Au₂MgSiSeTe₃ in P1 by PET-MAD-S 1.6 (machine-learned potential) → average volume per atom 30.3 Å³/atom
Pd₂InTe in P-6m2 by r²SCAN → Debye temperature (elastic) 217.7 K
Li2CdSi in Fm-3m by LDA → single-crystal elastic constant C44 63.08 GPa, isotropic Poisson ratio (VRH) 0.305
SrSnO₃ in P6₃mc, P = 15 GPa by SevenNet-0 (machine-learned potential) → average volume per atom 13.6 Å³/atom; vs observed: SrSnO3 (Pnma) at ambient pressure: volume 13.07 Å³/atom (diffraction)
Cu₂ZnGeTe₄ in I-42m, biaxially strained by +1% in the (110) plane by N12 → calculated energy band gap 0.00 eV
C₁₄H₈S₆ in P2₁/c, P = 4 GPa by HSE06+D3(BJ) (remark: doubtful: the cell isn't fully relaxed) → electron band mass 1.45 mₑ
Rh₃Zn₂Sb in P-3m1, uniaxially strained by -1.6% along [11-20] by r²SCAN → average strain perpendicular to the loading direction 0.884 %
Ag₃Cu₂NiSb₂ in R3m by GGA-PBEsol → E_form 0.10 eV atom⁻¹